DFT results

| crystal | symmetry | system | functional | remark | result | experiment |
|---|---|---|---|---|---|---|
| Ti5As3 | P63/mcm | - | r2SCAN meta-GGA | - | density 6.073 g/cm^3; avg. NN distance r_NN 2.556 Å; a-axis lattice constant 7.524 Å; c-axis lattice parameter 5.177 Å; mean distance d_avg of the 11 nearest atoms from the As site 2.752 Å | - |
| NbS2 | Fmm2 | - | rev-vdW-DF2 | - | density 4.478 g/cm^3; avg. NN distance r_NN 2.477 Å; a-axis lattice constant 3.334 Å; cell parameter along the b axis 12.19 Å; c-axis lattice parameter 5.733 Å; mean distance d_avg of the 6 nearest atoms from the Nb site 2.477 Å | NbS2 (phase not stated): density 4.4 g/cm³ |
| magnesium manganite (MgMn2O4) | Cmcm | - | r2SCAN meta-GGA | - | density 4.892 g/cm^3; avg. NN distance r_NN 1.972 Å; a-axis lattice constant 2.918 Å; cell parameter along the b axis 9.669 Å; c-axis lattice parameter 9.539 Å; mean distance d_avg of the 6 nearest atoms from the Mn site 2.023 Å | - |
| Ta4Se3S5 | Cm | ordered Cm structure with 50% unlike-atom pairs | r2SCAN+D3(BJ) | - | density 7.429 g/cm^3; avg. NN distance r_NN 2.489 Å; a-axis lattice constant 11.79 Å; cell parameter along the b axis 6.813 Å; c-axis lattice parameter 7.342 Å; lattice parameter β (conventional cell) 121.8 degrees | - |
| MnCo | Pnma | - | r2SCAN meta-GGA | - | density 9.383 g/cm^3; avg. NN distance r_NN 2.389 Å; a-axis lattice constant 4.200 Å; cell parameter along the b axis 3.883 Å; c-axis lattice parameter 4.943 Å; mean distance d_avg of the 11 nearest atoms from the Mn site 2.420 Å | - |
| CaLaGaGe | Amm2 | - | r2SCAN meta-GGA | - | density 5.035 g/cm^3; avg. NN distance r_NN 2.902 Å; a-axis lattice constant 4.146 Å; cell parameter along the b axis 4.572 Å; c-axis lattice parameter 11.18 Å; mean distance d_avg of the 2 nearest atoms from the Ge site 2.633 Å | - |
| SrAuPb2Ge | I4mm | - | r2SCAN meta-GGA | - | density 9.258 g/cm^3; avg. NN distance r_NN 2.896 Å; a-axis lattice constant 4.935 Å; c-axis lattice parameter 11.36 Å; mean distance d_avg of the 8 nearest atoms from the Pb site 3.217 Å | - |
| Sc5SbS4Te5 | P3m1 | - | r2SCAN+D3(BJ) | - | density 4.664 g/cm^3; avg. NN distance r_NN 2.726 Å; a-axis lattice constant 3.970 Å; c-axis lattice parameter 29.03 Å; average distance from the Sc site to its first coordination shell 2.706 Å | - |
| Y2S2Se | Immm | - | DFT (PBEsol) | - | density 3.993 g/cm^3; avg. NN distance r_NN 2.726 Å; a-axis lattice constant 3.985 Å; cell parameter along the b axis 5.333 Å; c-axis lattice parameter 12.56 Å; mean distance d_avg of the 6 nearest atoms from the Y site 2.745 Å | - |
| Hf5In2N3 | R-3m | - | r2SCAN meta-GGA | - | density 12.41 g/cm^3; avg. NN distance r_NN 2.412 Å; a-axis lattice constant 3.203 Å; c-axis lattice parameter 52.58 Å; average distance from the Hf site to its first coordination shell 2.251 Å | - |
| GeIn4STe6 | P-3m1 | - | r2SCAN+rVV10 | - | density 6.241 g/cm^3; avg. NN distance r_NN 2.882 Å; a-axis lattice constant 4.186 Å; c-axis lattice parameter 23.31 Å; mean distance d_avg of the 6 nearest atoms from the In site 2.953 Å | - |
| Co4Ga3Sn | P4/mmm | - | DFT (PBEsol) | - | density 9.510 g/cm^3; avg. NN distance r_NN 2.493 Å; a-axis lattice constant 2.860 Å; c-axis lattice parameter 12.03 Å; mean distance d_avg of the 8 nearest atoms from the Sn site 2.681 Å | - |
| PbCd2Se3 | P21/m | - | DFT (PBEsol) | - | density 7.490 g/cm^3; avg. NN distance r_NN 2.716 Å; a-axis lattice constant 7.075 Å; cell parameter along the b axis 3.993 Å; c-axis lattice parameter 10.63 Å; lattice parameter β (conventional cell) 98.89 degrees | - |
| CrFePt2 | C2/m | - | DFT (PBEsol) | - | density 15.72 g/cm^3; avg. NN distance r_NN 2.571 Å; a-axis lattice constant 8.530 Å; cell parameter along the b axis 10.62 Å; c-axis lattice parameter 6.269 Å; lattice parameter β (conventional cell) 132.2 degrees | - |
| PtMo2Se4Te2 | P3m1 | - | r2SCAN+rVV10 | - | density 7.539 g/cm^3; avg. NN distance r_NN 2.602 Å; a-axis lattice constant 3.459 Å; c-axis lattice parameter 20.36 Å; mean distance d_avg of the 6 nearest atoms from the Pt site 2.537 Å | - |
| tetragonal yttrium oxyfluoride | - | - | DFT (PBEsol) | - | density 5.226 g/cm^3; avg. NN distance r_NN 2.304 Å; a-axis lattice constant 3.811 Å; c-axis lattice parameter 5.422 Å; mean distance d_avg of the 8 nearest atoms from the Y site 2.345 Å | a = 3.91, c = 5.431 Å; YOF (phase not stated): density 5.18 g/cm³ |
| Ti2Ir | I4/mcm | - | r2SCAN meta-GGA | - | density 9.387 g/cm^3; avg. NN distance r_NN 2.632 Å; a-axis lattice constant 6.068 Å; c-axis lattice parameter 5.534 Å; mean distance d_avg of the 15 nearest atoms from the Ti site 3.084 Å | - |
| Hg2ZnS2Se | I4mm | - | r2SCAN meta-GGA | - | density 8.100 g/cm^3; avg. NN distance r_NN 2.612 Å; a-axis lattice constant 3.855 Å; c-axis lattice parameter 16.82 Å; mean distance d_avg of the 6 nearest atoms from the Hg site 2.783 Å | - |
| Ti3Ta5 | P4/mmm | - | r2SCAN meta-GGA | - | density 12.29 g/cm^3; avg. NN distance r_NN 2.828 Å; a-axis lattice constant 3.317 Å; c-axis lattice parameter 12.87 Å; mean distance d_avg of the 8 nearest atoms from the Ti site 2.856 Å | - |
| Mg2PbSe2Te | Cmc21 | - | HSE06 hybrid DFT | - | density 4.723 g/cm^3; avg. NN distance r_NN 2.678 Å; a-axis lattice constant 14.36 Å; cell parameter along the b axis 7.822 Å; c-axis lattice parameter 6.780 Å; mean distance d_avg of the 4 nearest atoms from the Pb site 3.083 Å | - |
| Mg4SSe2Te | Aem2 | - | HSE06 hybrid DFT | - | density 3.197 g/cm^3; avg. NN distance r_NN 2.538 Å; a-axis lattice constant 8.512 Å; cell parameter along the b axis 8.492 Å; c-axis lattice parameter 11.92 Å | - |
| K2TaRuO6 | Fm-3m | - | r2SCAN meta-GGA | not the ground state | density 6.171 g/cm^3; avg. NN distance r_NN 2.126 Å; a-axis lattice constant 7.889 Å; mean distance d_avg of the 6 nearest atoms from the Ta site 1.989 Å | - |
| cobalt trichloride (CoCl3) | R-3 | - | r2SCAN+rVV10 | - | density 3.466 g/cm^3; avg. NN distance r_NN 2.236 Å; a-axis lattice constant 5.713 Å; c-axis lattice parameter 16.80 Å; shortest distance between cobalt and a neighbouring atom 2.236 Å | - |
| Cs2Ag3I2Br3 | C2/m | - | HSE06 hybrid DFT | - | density 4.739 g/cm^3; avg. NN distance r_NN 2.941 Å; a-axis lattice constant 16.30 Å; cell parameter along the b axis 4.896 Å; c-axis lattice parameter 10.74 Å; lattice parameter β (conventional cell) 117.7 degrees | - |